DFT results

At the vdW-DF3-opt2 level, CdHgAs4 [F222, no. 22] shows a theoretical band-gap energy of 0.00 eV.
At the DFT-PBEsol level, CaCo2Sb2 [I4/mmm, no. 139] shows a formation energy from the elements of -0.35 eV/atom.
According to DFT-HSE06, the (110) surface plane of Hf3TaRh2 [P4/mmm, no. 123] (9.2 Å thin film) (remark: doubtful: it includes the strain energy of another functional's geometry) has a specific surface energy of 1.91 J/m².
At the r2SCAN+D3(BJ) level, a nanosheet of HgSe [Pnma, no. 62] (2 layers thick) shows a mh* (harmonic average over directions) of 0.207 m0.
According to rVV10, a neutral S monovacancy (site 2 of 2) in AuSbS2 [P-1, no. 2] (32-atom cell, μi = μi(pure element)) has a ΔEf of 1.48 eV.
According to DFT-HSE06, Fr2SnI4 [I4/mmm, no. 139] has an atomic volume of 54.8 Å3/atom.
At the DFT (LDA) level, Sn at the In position (5-fold site) in Ba2Mg4In3Ga [C222, no. 21] (1/9 substitution) shows a density of electronic states g(E) within roughly 0.4 eV on either side of the Fermi level of 0.575 states/eV per atom.
According to DFT-r2SCAN, Sn at the Sb position (site 1 of 4) in Al7P2AsSb4 [R3m, no. 160] (1/16 substitution) (remark: doubtful: the moment doesn't fit the electron count, so bands are partly filled on this k-mesh) has a total magnetization of the cell of 0.556 Bohr magnetons and a highest spin moment of any atom of 0.094 Bohr magnetons.
At the r2SCAN-L level, a neutral Nb monovacancy in Hf4NbN4 [I4/m, no. 87] (calculated in a cell of 36 atoms) shows a density of electronic states g(E) within roughly 0.4 eV on either side of the Fermi level of 0.302 states/eV per atom.
In experiments on bulk Sc2O3 (cubic, Ia-3), the band gap is 6.0 eV. At the HISS level, the (100) surface plane of Gd2S3-type Sc2O3 (11.2 Å thin film) shows a theoretical band-gap energy of 5.09 eV.
According to DFT-r2SCAN, a neutral Lu-on-Ba antisite (site 2 of 2) in Ba2LuInSe5 [P21] (36-atom cell) has a mean radial shift ⟨Δr⟩ of the defect's first neighbours (negative if inward) of -0.223 angstrom and a largest host-atom relaxation distance of 0.354 angstrom.
According to SG4, neutral interstitial Ru in Y2RuIn3 [P63/mmc, no. 194] (36-atom cell, μi = μi(pure element)) (remark: doubtful: it includes the strain energy of another functional's geometry) has a ΔEf of 1.97 eV.
According to vdW-DF-cx, a neutral Al interstitial in YGa6AlN8 [P-42m] (32-atom cell, from the pure elements) (remark: doubtful: it includes the strain energy of another functional's geometry) has a ΔEf of 4.32 eV.
According to DFT (LDA), I at the S position (3-fold site) in Bi3S4 [R-3m, no. 166] (1/16 substitution) has a density of electronic states g(E) within roughly 0.4 eV on either side of the Fermi level of 0.373 states/eV per atom.
At the r2SCAN-L level, HfTiZr6Pd4 [I4mm, no. 107] shows a formation energy from the elements of -0.44 eV/atom.
According to DFT-HSE06, the (010) surface plane of BaCu2Sb2Se6 [P-1, no. 2] (6.8 Å thin film) has a theoretical direct band gap of 1.294 eV.
According to BEEF-vdW, Ni7Al [Fm-3m, no. 225] has a density of electronic states g(E) within roughly 0.4 eV on either side of the Fermi level of 1.282 states/eV per atom, an electron spin polarization in an energy window around EF of -45.03 % and a highest spin moment of any atom of 0.505 Bohr magnetons.
According to DFT-HSE06, the (100) surface plane of Ti8Ir2Ga [C2/m, no. 12] (11.3 Å thin film) has a work function Φ of 3.88 eV.
When undoped Sb2SeTe2 (R-3m) is measured, the band gap is 0.34 eV (296 K, optical transmission). At the optB86b-vdW level, Si at the Te position in tetradymite-type Sb2SeTe2 (1/14 substitution) shows a theoretical widest gap in the density of states around EF of 0.276 eV.
According to GAM, the (100) surface of BaZnO2 [Pna21] (12.6 Å film) has a VBM depth below vacuum of 2.88 eV.
According to r2SCAN+rVV10, the (001) surface of CaCo4Sn6 [I-42m] (4.6 Å film) (remark: doubtful) has a density of electronic states g(E) within roughly 0.2 eV on either side of the Fermi level of 1.072 states/eV per atom.
At the BEEF-vdW level, Hf2ZrN [Pnna] (remark: doubtful: it includes the strain energy of another functional's geometry) shows a formation energy from the elements of -0.91 eV/atom.
At the rMS-RPBEl level, Cr9CoIr2 [Immm, no. 71] shows a magnetization M of 0.17 Bohr magnetons per atom.
According to BEEF-vdW, SrNi4O8 [R-3m] has a density of electronic states g(E) within roughly 0.4 eV on either side of the Fermi level of 0.616 states/eV per atom, an electron spin polarization in an energy window around EF of 49.99 % and a highest spin moment of any atom of 1.023 Bohr magnetons.
At the vdW-DF3-opt2 level, a sheet of Hf2PtSe3Te3 shows an electron affinity χ of 4.71 eV.
At the DFT-HSE06 level, Mo at the Au position in beta-Ti3Au (x_Mo = 12.5%) shows a density of electronic states g(E) within roughly 0.4 eV on either side of the Fermi level of 0.789 states/eV per atom.
At the DFT-r2SCAN level, LaAg8Zn4 [I4/mmm, no. 139] shows an a-axis length of 9.408 angstrom and a unit cell dimension c of 5.211 angstrom.
According to DFT-PBEsol, Y4Ru2Ag [R-3m] has a density of electronic states g(E) within roughly 0.2 eV on either side of the Fermi level of 0.477 states/eV per atom.
According to HSEsol, a (100) film of BiAlO3 (about 8 Å thick (on the ordered crystal's own axes), with Y for the outermost Bi) has a theoretical band-gap energy of 3.80 eV.
At the r2SCAN+rVV10 level, the (11-20) surface plane of K4MgCdSn2 [P-6m2, no. 187] (5.2 Å thin film) shows a VBM depth below vacuum of 2.51 eV.
According to DFT-r2SCAN, the (110) surface of Ti2CrAg [P4/mmm] (6.4 Å film) has a mean nearest-neighbor separation of 2.577 angstrom, a film thickness t from the outermost nuclear positions of 4.328 angstrom and a smallest interatomic separation of 2.418 angstrom.
At the DFT-HSE06 level, Te at the Zn position in ilmenite-type ZnGeO3 (1/8 substitution) shows an a-axis length of 5.022 angstrom, a unit cell dimension c of 14.19 angstrom, a mean distance between the dopant and its 3 nearest neighbours of 2.097 angstrom and a relative change in mean atomic volume of 4.497 %.